Calculated properties

Crystal	Space group	Theory	Volume [Å³ per atom]	experiment
FeNi6Sn	P-6m2	r2SCAN meta-GGA	11.8	-
Lu(CH3ON)2(HCO2)3	C2	r2SCAN meta-GGA	9.6	volume 9.54 Å³/atom (293 K, diffraction)
Cs2Ni2PtSe4	Fmmm	r2SCAN+rVV10	26.5	-
SrLa2AlN	P4/mmm	r2SCAN+rVV10	26.9	-
Ti2AgGa	P4/mmm	r2SCAN meta-GGA	16.3	-
LiBaNiF6	Cc	r2SCAN+U	14.3	-
ZnCoP2O7	P-1	r2SCAN+U	10.8	ZnCoP2O7 (P21/c): volume 10.92 Å³/atom (294 K, diffraction)
Ba2Pt(OH)8	Pbca	r2SCAN meta-GGA	10.2	-
LaPt2Zn2	I4/mmm	r2SCAN meta-GGA	19.4	-
BaPd5Sb2	Immm	r2SCAN meta-GGA	20.9	-
La2Cu3Zn4Al	P-4m2	r2SCAN meta-GGA	18.6	-
FrTl3Br4	Cmmm	r2SCAN+rVV10	39.3	-